stannite ZnCu2GeSe4 in I-42m, +3.6% shear, axes [001] and [100]; CAM-B3LYP; calculated energy band gap: 3.36 eV; vs measured: unstrained ZnCu2GeSe4 (tetragonal): band gap = 1.63 eV
AlIn3O6 in P-6m2, uniaxial [11-20] strain of +1.6%; evGW0@r2SCAN; calculated energy band gap: 2.87 eV
Mg3HgTe3Se in R3m; PBEsol; calculated energy band gap: 1.13 eV
CaF2 in P-62m; HSE06; calculated energy band gap: 9.37 eV; vs measured: CaF2 (Fm-3m): band gap = 12.0 eV
Al3InSb4 in P3m1, +3% equibiaxial strain in (11-20); HSE06; calculated energy band gap: 0.88 eV
NbGaO4 in C2/m, -1.5% equibiaxial strain in (001); r²SCAN; calculated energy band gap: 4.08 eV
CdMgTe2 in Amm2; r2SCAN0; calculated energy band gap: 3.16 eV
Na2AlGaS3Te in P1; HSE06; calculated energy band gap: 3.75 eV
Cu4AgTi in F-43m, +3% shear, axes [001] and [110]; r2SCAN+SOC; calculated energy band gap: 0.00 eV
ZnAg2SiSTe3 in Cm; PBEsol+U; calculated energy band gap: 0.17 eV
calcium ferrite-type In2SrO4, uniaxial [001] strain of +1.2%; r2SCAN+rVV10; calculated energy band gap: 2.62 eV; vs measured: unstrained In2SrO4 (tunnel structure, Pnma): band gap = 3.6 eV
In2SiGeO7 in Imma; DD-RSH-CAM; calculated energy band gap: 4.65 eV
Al3GaIn2As6 in P-4m2, at the lattice parameters of In2GaAl3Sb6; M06-2X; calculated energy band gap: 1.99 eV
Cs2KAlH6 in Fm-3m; HSE06; calculated energy band gap: 3.92 eV
Al2AgCuCo4 in Cmmm, (001) in-plane biaxial strain of +4.5%, no out-of-plane cell relaxation; HISS; calculated energy band gap: 0.00 eV
Ca4Sn2Te7Se in Pm; r²SCAN; calculated energy band gap: 0.00 eV
HgCdSe2 in Cm, (001) in-plane biaxial strain of +1.5%, no out-of-plane cell relaxation; B3PW91; calculated energy band gap: 0.81 eV
RhAsSe in P213; DD-RSH-CAM; calculated energy band gap: 1.41 eV
CuSi in Immm, P = 2.5 GPa; r²SCAN; calculated energy band gap: 0.00 eV
TlAgSe2 in R-3m; HISS; calculated energy band gap: 0.00 eV; vs measured: TlAgSe2 (phase not stated): band gap = 0.7 eV
Cu3Ta in Fm-3m; HSE06; calculated energy band gap: 0.00 eV
Ta3In in Pm-3n; HSE12s; calculated energy band gap: 0.00 eV
PtSe2 in R-3m, P = 0.5 GPa; HSE06+D3(BJ); calculated energy band gap: 0.21 eV; vs measured: PtSe2 (1T, P-3m1): band gap = 0.62 eV (film, bilayer, scanning tunneling spectroscopy)
Sr2SeH2 in I4/mmm; MS2; calculated energy band gap: 2.57 eV
Li3O in P-31m; r²SCAN; calculated energy band gap: 0.00 eV
SnAu in P6/mmm; HSE06 (remark: doubtful: it relaxed to a cell whose proportions differ from the given one's by over 8%); calculated energy band gap: 0.00 eV; vs measured: SnAu (B8_1, P63/mmc): band gap = 0 eV (a metal, no gap)
ZnHg3SeSTe2 in Amm2; WC; calculated energy band gap: 0.00 eV
HgCdSeTe in Pm, uniaxial [001] strain of +1.6%; r2SCAN+SOC; calculated energy band gap: 0.00 eV
PtSrAs2O8 in C2/m; r²SCAN; calculated energy band gap: 1.96 eV
Zn4MgS5 in R3m; B1WC; calculated energy band gap: 3.30 eV
SnCdTe2 in R-3m, at the lattice parameters of PbSnTe2; r2SCAN+rVV10; calculated energy band gap: 0.00 eV
InPd5As in P4/mmm; PBEsol; calculated energy band gap: 0.00 eV